DFT results

DFT-r2SCAN predicts that a neutral vacant Ni site (VNi) (6-fold site) in FeNi3P2 [C2/c] (24-atom supercell) has an average DOS within approximately ±0.4 eV of the Fermi level of 0.460 states/eV per atom.
r2SCAN+SOC gives Ta5Ru3 [P4/mmm] an average DOS within approximately ±0.2 eV of the Fermi level of 1.059 states/eV per atom.
DFT-HSE06 gives the (100) facet of Au2Ag [Cmcm] (4.1 Å thin film) a calculated electronic band gap of 0.0 eV.
optB88-vdW predicts that a Sb-for-Ge substitution (SbGe) (site 1 of 4) in Ni6PtGe4 [P3m1] (sublattice concentration 1/12) has an average DOS within approximately ±0.4 eV of the Fermi level of 0.495 states/eV per atom.
MACE-MPA-0 (machine-learned potential) gives a neutral Pb-on-Ba antisite in Ba2PbB6O12 [R-3] (42-atom cell, from the pure elements) a defect formation energy of 4.4 eV.
TASK predicts that the (001) facet of rock-salt indium monoselenide [Fm-3m] (8.7 Å thin film) has an electron work function of 4.1 eV. As measured, InSe (R3m) has a work function of 4.5 eV ((001) face, XPS secondary-electron cutoff).
DFT-r2SCAN gives Ti substituting for V (13-fold site) in V3Pd2 [I4/mmm] (1 in 15) a unit-cell parameter a of 2.991 Å, a lattice parameter c of 15.67 Å, an average distance from the dopant site to its 13 nearest neighbors of 2.768 Å and a lattice volume change on a per-atom basis of 0.890 %.
rMS-RPBEl predicts that V3Mo3B4 [C2] has an average DOS within approximately ±0.4 eV of the Fermi level of 0.428 states/eV per atom.
PET-OMat-S (machine-learned potential) predicts that HfMnPd6 [P63/mmc] has a stiffness matrix element C44 of 71.61 GPa and a Poisson's ratio νH in the Hill approximation of 0.359.
DFT-HSE06 gives a Zn-for-In substitution (ZnIn) (site 2 of 2) in In3BiTe4 [Pmmn] (sublattice concentration 1/12) an average DOS within approximately ±0.4 eV of the Fermi level of 0.373 states/eV per atom.
DFT-PBEsol predicts that Ba4CuAu3As4 [Imm2] has a formation energy referenced to the P63/mmc phases of BaCuAs and BaAuAs of 5.651 meV atom⁻¹.
DFT-r2SCAN predicts that a Zn-for-Al substitution (ZnAl) (site 1 of 2) in aluminium titanate (Al2TiO5) [Cmc21] (sublattice concentration 1/12) has a net spin magnetic moment per cell of 1 Bohr magnetons and a largest on-site spin moment of 0.224 Bohr magnetons.